r2SCAN+D4 run on rhombohedral Ca2SCl2 [R-3m, #166], isolated sheet, 2 layers finished: theoretical minimum direct energy gap = 4.713 eV
evGW0@r2SCAN run on 3R-WS2 [R3m, #160], isolated sheet, 2 layers finished: theoretical minimum direct energy gap = 2.705 eV [observed: bulk WS2 (3R, R3m): smallest direct gap = 2.06 eV (77 K, A exciton transition energy, exciton binding not added)]
sX-LDA run on monoclinic Hf2SnS4Se2 [Cm, #8] finished: theoretical minimum direct energy gap = 1.643 eV, m_h* (harmonic average over directions) = 0.508 m0
HSE06 run on monoclinic KCl2 [C2/m, #12], (010) surface, 6.5 Å film finished: theoretical minimum direct energy gap = 4.016 eV
r²SCAN run on full-Heusler TiRu2Si (remark: doubtful: the gap is so narrow that the bands may be crossed or inverted) finished: theoretical minimum direct energy gap = 0.699 eV
HSE06 run on rhombohedral Ga2AlBAs4 [R3m, #160] finished: theoretical minimum direct energy gap = 0.768 eV
LDA run on monoclinic Hg2Zn2STe3 [Cm, #8], (010) surface, 10.8 Å film finished: theoretical minimum direct energy gap = 0.834 eV
HSE06 run on monoclinic Ga3Al2NP4 [Cm, #8], (010) surface, 5.6 Å film finished: theoretical minimum direct energy gap = 1.561 eV
HSE06@PBE run on BiSbSe2Te [R3m] finished: theoretical minimum direct energy gap = 0.965 eV [observed: BiSbSe2Te (alloy, R-3m): band gap = 0.26 eV (5 K, onset of infrared transmittance)]
HISS run on MgHg2S3 [Imm2], (010) surface, 18.4 Å film finished: theoretical minimum direct energy gap = 2.216 eV
r2SCAN+D3(BJ) run on monoclinic SnWMoS6 [Cm, #8] finished: theoretical minimum direct energy gap = 0.599 eV
r2SCAN+rVV10 run on Sn4Ge4Se5Te3 [Pm], sheet, 2 layers (remark: doubtful: the cells may differ in a second way, such as a distortion that only some of them made, so their differences needn't come from the stated change) finished: theoretical minimum direct energy gap = 0.435 eV
HSEsol run on rhombohedral Al2PSb [R3m, #160] finished: theoretical minimum direct energy gap = 1.198 eV
r²SCAN run on tetragonal Cd5SSe4 [I-4m2, #119], (100) surface, 6.4 Å film finished: theoretical minimum direct energy gap = 1.875 eV
HSE06@PBE run on stibnite Sb2S3, isolated sheet, 2 layers finished: theoretical minimum direct energy gap = 2.109 eV [observed: bulk Sb2S3 (Pnma): smallest direct gap = 1.72 eV (single crystal, optical absorption)]
HISS run on trigonal Sn2GeSe3 [P3m1, #156], (11-20) surface, 8.2 Å film finished: theoretical minimum direct energy gap = 1.609 eV